Benchmark for SrFe3O(PO4)3 (P21/m)

Volume. Calculations give 12.35 Å³/atom with r²SCAN+U. In the lab it is 12.16 Å³/atom (diffraction).